DFT results

beta-Ga2O3 (space group C2/m), on the r2SCAN structure by PBE0 -> calculated smallest direct band-gap energy Eg,dir 4.90 eV [experiment: smallest direct gap 4.9 eV (β, ARPES)]
delafossite CuInO2 (space group R-3m) by rVV10 (remark: without LO-TO splitting) -> highest optical phonon frequency at Γ 627 1/cm [experiment: highest zone-centre phonon 678 cm⁻¹ (3-layer polytype, powder, Raman)]
orthorhombic perovskite lanthanum gallate by r²SCANh -> εs 26 [experiment: static permittivity 27 (by microwave measurement, on a polycrystal)]
Ni3S4 (space group Fd-3m) by r2SCAN meta-GGA -> net magnetic moment μ 0.0 μB/atom
thorium oxytelluride (space group #129) by PBE0 (remark: it relaxed far from the starting structure) -> calculated VBM–CBM gap 2.0 eV [experiment: optical gap 1.45 eV (at an unstated temperature, by optical absorption, on a single crystal)]
alpha-zinc molybdate by GGA-PBEsol -> atomic volume 14 Å³ per atom [experiment: volume 14.27 Å³/atom (diffraction)]
orthorhombic iridium monosilicide by SCAN -> atomic volume 14 Å³ per atom [experiment: volume 13.99 Å³/atom (diffraction)]
L12 HfRh₃ by PBE+D3 -> cell parameter a 3.908 Å [experiment: a = 3.912 Å (experimental value quoted from earlier work)]